formula, space group, system, functional, remark, result, observed
Pt, -, -, BLYP, -, volume 16.6 Å³ per atom, volume = 15.08 Å³/atom (diffraction)
BaLiB9O15, R-3c, -, BLYP, -, volume 12.2 Å³ per atom, volume = 11.43 Å³/atom (diffraction)
1T-SnSe2, -, -, SCAN, -, lattice constant a 3.836 Å; lattice constant c 6.432 Å, "a = 3.811, c = 6.137 Å (powder X-ray diffraction)"
rock-salt YN, Fm-3m, structure relaxed at the r²SCAN level, "r²SCAN with independent particles and HSE06's gap, where absorption reaches 1 per μm", "by direct transitions alone, 0.46 eV above the indirect gap", calculated optical gap 1.56 eV, band gap = 1.5 eV
AlTiNi2, Fm-3m, -, vdW-DF-cx, -, lattice constant a 5.841 Å, a = 5.86 Å (L2_1)
cubic CsPbCl3, Pm-3m, -, r²SCAN+D4, -, energy of formation -1.80 eV per atom, -
ZnGdCsTe3, Cmcm, -, GGA-PBE, -, calculated least direct gap 0.95 eV, "band gap = 2.13 eV (single crystal, single-crystal optical absorption)"
rock-salt PbTe, -, -, MS2, -, bulk modulus 43 GPa, bulk modulus = 38.9 GPa (6-coordinated)
Pb3(B3O7)(NO3), Pnma, on the r2SCAN structure, HLE17, -, calculated band gap 3.34 eV, -
SbSeI, Pnma, -, GGA-PBEsol, -, lattice constant a 8.619 Å; lattice constant b 4.092 Å; lattice constant c 10.489 Å, "a = 8.708, b = 4.131, c = 10.422 Å (on the paper's own axes)"
CaWO4, I41/a, -, HSEsol, -, energy of formation -2.72 eV per atom, formation enthalpy = -392.5 kcal/mol (298 K)
SnSr2S3F2, Pnma, -, B3LYP, -, energy of formation -2.38 eV per atom, -
demicheleite-(Cl) (BiSCl), -, after r2SCAN+rVV10 structural relaxation, G0W0@r²SCAN, -, calculated least direct gap 2.96 eV, band gap = 1.89 eV (experimental value quoted from Springer Materials)
YAG (Al5Y3O12), -, -, r²SCAN, -, highest phonon at Γ with LO-TO splitting 871 cm⁻¹, -
B2 CsI, -, -, vdW-DF-cx, without LO-TO splitting, top optical phonon 63 cm⁻¹, highest zone-centre phonon = 63.71 cm⁻¹ (measured phonon dispersion)
rock-salt RbI, Fm-3m, -, vdW-DF3-opt2, -, calculated least direct gap 3.71 eV, "band gap = 6.24 eV (from Wannier series limit, n=1 and 2 lines, optical exciton series)"